Calculated properties

We ran PBEsol on ε-Ti2N (ε_[001] = -4.5%, uniaxial) and found that its near-Fermi-level density of states (DOS, window half-width ≈ 0.2 eV) is 0.476 states/eV per atom, its ΔE vs. the undeformed cell is 34.85 meV atom⁻¹ and its uniaxial normal stress (compression negative) is -21.18 GPa.
We ran DD-r²SCANH on tetragonal CdAl2O4 in P-42m, tetragonal (keeping the CdGa2O4 lattice) and found that its calculated band gap is 5.1 eV.
When hexagonal MoIr2 in P6/mmm, hexagonal (keeping the MoNi2 lattice) is calculated with LDA (remark: doubtful), the average electron speed at the Fermi level is 6.794 10⁵ m/s.
When MgTiO3 (R-3) is measured, the bulk modulus is 161 GPa (single crystal, high-pressure single-crystal X-ray diffraction). When orthorhombic perovskite MgTiO3 in Pnma, orthorhombic is calculated with MACE-MPA-0+D3(BJ) (machine-learned potential), the bulk modulus B is 194 GPa.
When GaAl6BN8 in P3m1 (on the lattice of InAl6BN8) is calculated with HSE06, the electron effective mass m* is 0.31 m0.
When tetragonal V3Ta5 in P4/mmm, tetragonal is calculated with r²SCAN-L, the near-Fermi-level density of states (DOS, window half-width ≈ 0.2 eV) is 1.642 states/eV per atom.
We ran LAK on orthorhombic BeZnGe2N4 in Ama2, orthorhombic (remark: doubtful: it includes the strain energy of another functional's geometry) and found that its formation enthalpy is -0.4 eV per atom.
We ran MACE-MPA-0 (machine-learned potential) on NbCo3Al2 in P4/mmm and found that its V/N is 13 Å³ per atom.
We ran PET-OMat-S (machine-learned potential) on monoclinic Na2PbHfSe4 in P2/m, monoclinic and found that its V/N is 26 Å³ per atom.
When rhombohedral FeCo3Ni3 in R3m, rhombohedral is calculated with MACE-MPA-0 (machine-learned potential), the elastic tensor component C44 is 78.99 GPa, the ν (Hill average) is 0.295, the polycrystalline longitudinal sound velocity is 5.997 km s⁻¹, the transverse wave speed c_T in a polycrystalline solid is 3.233 km s⁻¹ and the θ_D from the mean sound velocity is 481.5 K.
When tetragonal TaIr3Al2 in P4/mmm, tetragonal is calculated with PBEsol, the elastic tensor component C33 is 410.1 GPa, the elastic tensor component C44 is 161.6 GPa, the ν (Hill average) is 0.274, the polycrystalline longitudinal sound velocity is 5.352 km s⁻¹, the transverse wave speed c_T in a polycrystalline solid is 2.985 km s⁻¹ and the θ_D from the mean sound velocity is 409.3 K.
We ran HSE06 on orthorhombic CaAu2SiSe4 in I222, orthorhombic and found that its V/N is 28 Å³ per atom.
We ran MACE-MPA-0 (machine-learned potential) on orthorhombic Co2Ni3Si10 in Immm, orthorhombic (under biaxial strain of -1.2% in the (001) plane) and found that its V/N is 13 Å³ per atom.
We ran r2SCAN on monoclinic KAgHgS2 in C2/m, monoclinic (under biaxial strain of +1.5% in the (010) plane) and found that its electron effective mass m* is 0.23 m0.
When orthorhombic V2Pt3 in Immm, orthorhombic (under biaxial strain of -3% in the (100) plane) is calculated with r2SCAN, the lattice parameter a is 2.770 angstrom, the cell length b is 3.711 angstrom, the lattice parameter c is 13.41 angstrom, the density ρ is 16.55 g cm⁻³, the mean NN distance is 2.622 angstrom and the minimum first-shell coordination distance d_min of Pt is 2.621 angstrom.
We ran MACE-MPA-0+D3(BJ) (machine-learned potential) on monoclinic Sr2Ca2MgCdP4 in Cm, monoclinic (+2% [100] uniaxial strain, lateral dimensions fixed) and found that its ΔE vs. the undeformed cell is 2.693 meV atom⁻¹ and its uniaxial normal stress (compression negative) is 1.779 GPa.
When Ba5SrLa2Cd8 in I4/mmm (on the lattice of Ba5SrLa2In8) is calculated with WC, the near-Fermi-level density of states (DOS, window half-width ≈ 0.4 eV) is 0.838 states/eV per atom.
We ran PBEsol on monoclinic Pd4CuAg in C2/m, monoclinic and found that its V/N is 14 Å³ per atom.
In the lab, unstrained KSnAs (P63mc) shows a volume of 31.21 Å³/atom (diffraction). When hexagonal KSnAs in P6_3mc, hexagonal (under biaxial strain of -1% in the (10-10) plane) is calculated with PET-MAD-S 1.6 (machine-learned potential), the V/N is 31 Å³ per atom.
When tetragonal HfWO4 in I-4m2, tetragonal is calculated with vdW-DF3-opt1, the V/N is 12 Å³ per atom.
We ran HSE06 on Cu3HgZn in C2/c and found that its V/N is 14 Å³ per atom.
When orthorhombic CClN in Pmmn, orthorhombic is calculated with r²SCAN+D3(BJ), the formation enthalpy is 0.3 eV per atom.
We ran PBEsol+SOC on Ti2TaNbCo2Al10 in I4/mmm and found that its near-Fermi-level density of states (DOS, window half-width ≈ 0.4 eV) is 0.785 states/eV per atom.
We ran MGGAC on monoclinic Co3PdNi4 in C2/m, monoclinic (under biaxial strain of +2% in the (100) plane) (remark: doubtful: the run may have ended in a false, metastable or unconverged electronic or spin state) and found that its net magnetization is 1.1 μ_B/atom.
We ran PET-OMat-S (machine-learned potential) on KTiCl3 in P63/mmc and found that its V/N is 25 Å³ per atom.
We ran HSE06 on orthorhombic NbV3Mo2Si2 in Pmm2, orthorhombic (ε_[010] = +1%, uniaxial) and found that its V/N is 14 Å³ per atom.
When rhombohedral Al5B2P2As5 in R3m, rhombohedral is calculated with MACE-MPA-0 (machine-learned potential), the shear modulus (VRH average) is 34.86 GPa, the modulus of elasticity (Hill average) is 91.94 GPa, the elastic tensor component C11 is 129.7 GPa, the elastic tensor component C12 is 63.01 GPa, the elastic tensor component C13 is 52.45 GPa and the elastic tensor component C33 is 168.1 GPa.
We ran PET-OMat-S (machine-learned potential) on Zr4VGe3 in I4/mcm and found that its bulk modulus B is 125 GPa.
When W2NbAl5 in I4/mmm is calculated with TM, the V/N is 15 Å³ per atom.
When CaCuO2 in Cmmm (at 4 GPa) is calculated with HSE12 (remark: doubtful), the calculated smallest direct gap is 0.549 eV.
When triclinic C7H3ClN2O2 in P-1, triclinic (at 3 GPa) is calculated with DSH, the calculated smallest direct gap is 4.920 eV.
We ran PBEsol+SOC on L10 PtFe in P4/mmm, tetragonal (remark: not the ground state) and found that its calculated band gap is 0.0 eV.